Simulation summary

tetragonal scheelite bismuth vanadate was studied in r2SCAN, where its cell volume per atom equals 12.7 A^3/atom. In the lab, BiVO4 (Pbcn) shows a volume of 13.44 Å³/atom (diffraction). Within rev-vdW-DF2, pentaniobium trisilicide [I4/mcm, #140] is found to have a cell volume per atom of 16.1 A^3/atom. Experiment gives it a volume of 16.03 Å³/atom (diffraction). zinc-blende copper(I) chloride [F-43m, #216] was studied in rVV10, where its cell volume per atom equals 20.0 A^3/atom. Experimentally, it has a volume of 19.90 Å³/atom (diffraction). trigonal tellurium [P3121, #152] was studied in revPBE+D3, where its cell volume per atom equals 30.9 A^3/atom. In experiments on it, the volume is 33.94 Å³/atom (diffraction). ordered Ba0.5Sr0.5TiO3 [Fm-3m, #225] was studied in PBEsol, where its cell volume per atom equals 12.2 A^3/atom. Within r2SCAN0, cerium(III) oxide [P-3m1, #164] is found to have a cell volume per atom of 15.7 A^3/atom. In the lab, Ce2O3 (P321) shows a volume of 15.80 Å³/atom (diffraction). CaZn2P2 [P-3m1] was studied in PBEsol, where its cell volume per atom equals 18.5 A^3/atom. In the lab, it shows a volume of 19.31 Å³/atom (diffraction). Within vdW-DF3-opt2, barium copper sulfur fluoride [P4/nmm, #129] is found to have a cell volume per atom of 18.7 A^3/atom. Cu2SnS3 [Cc] was studied in r2SCAN, where its cell volume per atom equals 20.0 A^3/atom. In the lab, it shows a volume of 20.11 Å³/atom (diffraction). EuIr2Si2 [I4/mmm, #139] was studied in optB88-vdW, where its cell volume per atom equals 17.3 A^3/atom. In experiments on EuIr2Si2 (I4/mmm), the volume is 16.78 Å³/atom (diffraction). Nowotny chimney-ladder Mn15Si26 was studied in LDA, where its cell volume per atom equals 11.4 A^3/atom. In the lab, Mn15Si26 (I-42d) shows a volume of 12.18 Å³/atom (diffraction). Within r2SCAN, Cu2O2Pb [C2/c, #15] is found to have a cell volume per atom of 15.1 A^3/atom. When it is measured, the volume is 15.08 Å³/atom (diffraction). orthorhombic samarium chromite was studied in r2SCAN, where its cell volume per atom equals 11.3 A^3/atom. As measured, SmCrO3 (Pm-3m) has a volume of 11.50 Å³/atom (diffraction). Within r2SCANh, YCo3B2 [P6/mmm] is found to have a cell volume per atom of 10.8 A^3/atom. In experiments on it, the volume is 11.01 Å³/atom (diffraction). Within MACE-MPA-0 (a learned potential that was trained on PBE), at its own relaxed structure and not DFT's, stibnite (antimony trisulfide) is found to have a cell volume per atom of 27.4 A^3/atom. In experiments on Sb2S3 (Pnma), the volume is 24.16 Å³/atom (diffraction). Within LDA, lanthanum copper oxyselenide [P4/nmm, #129] is found to have a cell volume per atom of 16.9 A^3/atom. As measured, it has a volume of 18.19 Å³/atom (diffraction). spessartine garnet Al2Mn3O12Si3 was studied in PBE, where its cell volume per atom equals 10.1 A^3/atom. As measured, it has a volume of 9.83 Å³/atom (293 K, diffraction). cubic rubidium hexaiodotellurate was studied in HSE06, where its cell volume per atom equals 46.0 A^3/atom. AsSe2Tl [P21/c, #14] was studied in revPBE (remark: it relaxed far from the starting structure), where its cell volume per atom equals 42.6 A^3/atom. In experiments on it, the volume is 27.29 Å³/atom (293 K, diffraction). C15 NbCr2 [Fd-3m] was studied in PET-OMat (a learned potential that was trained on PBE), at its own relaxed structure and not DFT's, where its cell volume per atom equals 14.0 A^3/atom. Experiment gives it a volume of 14.13 Å³/atom (diffraction). chalcopyrite cadmium silicon arsenide [I-42d, #122] was studied in r2SCAN-L, where its cell volume per atom equals 24.2 A^3/atom. Within AM05, Co3Sn2S2 [R-3m] is found to have a cell volume per atom of 14.9 A^3/atom. As measured, Co3Sn2S2 (R-3m) has a volume of 15.54 Å³/atom (diffraction). Within r2SCAN, antimony trifluoride [Ama2, #40] is found to have a cell volume per atom of 16.4 A^3/atom. Measurements on SbF3 (Ama2) find a volume of 16.76 Å³/atom (diffraction). diopside (calcium magnesium metasilicate) was studied in r2SCAN, at 300 K with vibrations, where its cell volume per atom equals 11.1 A^3/atom. In the lab, it shows a volume of 10.93 Å³/atom (10 K, diffraction). Within RPBE, yttrium disilicide [P6/mmm, #191] is found to have a cell volume per atom of 19.7 A^3/atom. Experiment gives it a volume of 17.71 Å³/atom (diffraction). Within PBE+D3, Ru2MnGe [Fm-3m] is found to have a cell volume per atom of 13.1 A^3/atom. Within BEEF-vdW, Ti3GeC2 [P63/mmc] is found to have a cell volume per atom of 12.4 A^3/atom. Within B3LYP, D03-ordered triiron aluminide is found to have a cell volume per atom of 12.8 A^3/atom. Cu2Y [Imma, #74] was studied in vdW-DF-cx, where its cell volume per atom equals 17.3 A^3/atom. In the lab, Cu2Y (Imma) shows a volume of 18.07 Å³/atom (diffraction). silicon tetraiodide [Pa-3, #205] was studied in r2SCAN+rVV10, where its cell volume per atom equals 41.6 A^3/atom. As measured, SiI4 (Pa-3) has a volume of 42.98 Å³/atom (diffraction). Within RPBE, CaAlSiN3 [Cc] is found to have a cell volume per atom of 12.2 A^3/atom. Cu4O3 [I41/amd] was studied in r2SCAN, where its cell volume per atom equals 11.8 A^3/atom. In experiments on it, the volume is 12.09 Å³/atom (diffraction).